Calculated properties

monoclinic ordered Hg0.5Cd0.5S (No. 8) by hybrid DFT (HSE06) => calculated minimum direct band gap 1.190 eV
tetragonal GeO2 (germanium oxide) (No. 141) by hybrid DFT (HSE06) => calculated minimum direct band gap 5.215 eV [lab value: GeO2 (rutile, P42/mnm): band gap 4.6 eV]
tetragonal CdPb4S3Se2 (No. 107), +1.5% (110) biaxial strain by hybrid DFT (HSE06) => calculated minimum direct band gap 1.188 eV, energy relative to the unstrained structure 3.870 meV per atom, direction-averaged in-plane stress σip (positive for tension) 1.457 GPa
rhombohedral CdHfO3 (cadmium hafnate) (No. 148) by PBE0 => calculated minimum direct band gap 5.508 eV
Mg3BN3 (P4/mmm), -0.8% biaxial strain in the (001) plane by hybrid DFT (HSE06) => calculated minimum direct band gap 1.665 eV
cubic Al2RuTi (No. 216) by hybrid DFT (HSE06) => calculated minimum direct band gap 0.857 eV
orthorhombic Ag3PS4 (silver orthothiophosphate) (No. 31), -0.5% (100) biaxial strain by HISS => calculated minimum direct band gap 2.863 eV [lab value: unstrained Ag3PS4 (Pmn21): optical gap 2.43 eV (at room temperature, by diffuse reflectance)]
Zn7Se4S2Te (Cm), +5.4% shear strain between [001] and [010] by DFT (LDA) => calculated minimum direct band gap 0.769 eV
rhombohedral indium zinc sulfide, under biaxial strain of +1.5% in the (0001) plane, other dimensions fixed by DD-RSH-CAM => calculated minimum direct band gap 1.453 eV [lab value: unstrained ZnIn2S4 (R3m): band gap 2.86 eV (300 K, direct, allowed, optical)]
KY2NbO6 (R3) by r²SCAN+D3(BJ) => calculated minimum direct band gap 4.259 eV
bixbyite indium sesquioxide (No. 206), +1.5% (111) biaxial strain by DD-r²SCANH => calculated minimum direct band gap 3.369 eV [lab value: unstrained In2O3 (Ia-3): band gap 2.89 eV]
wurtzite beryllium monosulfide (No. 186) by GLLB-SC => calculated minimum direct band gap 7.090 eV
tetragonal Ag4NaCl5 (No. 139), under uniaxial strain of -0.75% in the [001] direction by GFN1-xTB (tight binding) => calculated minimum direct band gap 2.745 eV
ilmenite-type calcium metastannate, under biaxial strain of +2% in the (0001) plane, other dimensions fixed by DFT (LDA) => calculated minimum direct band gap 2.957 eV
KBaSF (P4/nmm) by r²SCAN+D4 => calculated minimum direct band gap 3.070 eV
tetragonal Au2Ca2SeTeF2 (No. 99), at the lattice parameters of Ca2Ag2SeTeF2 by HISS => calculated minimum direct band gap 1.405 eV
GaSBr (Pmn21) by r²SCAN+D3(BJ) => calculated minimum direct band gap 2.692 eV
rhombohedral ordered SrSe0.5Te0.5 (No. 160) by DD-PBE0 => calculated minimum direct band gap 4.047 eV
orthorhombic Ag2SbOF5 (No. 44) by hybrid DFT (HSE06) => calculated minimum direct band gap 3.100 eV
orthorhombic ordered Ge0.5Si0.5O2 (No. 65), +1% (001) biaxial strain by r²SCANh => calculated minimum direct band gap 4.844 eV
SrZnO2 (Pnma), at 8 GPa by DFT-PBEsol => calculated minimum direct band gap 2.195 eV [lab value: SrZnO2 (Pnma): band gap 3.95 eV (nanostructure, optical absorption edge)]
CaCd2Zn2Te5 (R3m), +1.5% uniaxial strain along [0001] by DFT-PBEsol => calculated minimum direct band gap 0.649 eV
LaAuCdSb2 (P3m1) by r²SCAN0 => calculated minimum direct band gap 1.296 eV
orthorhombic AlY2N3 (No. 71), +2.4% (010) biaxial strain by hybrid DFT (HSE06) => calculated minimum direct band gap 2.277 eV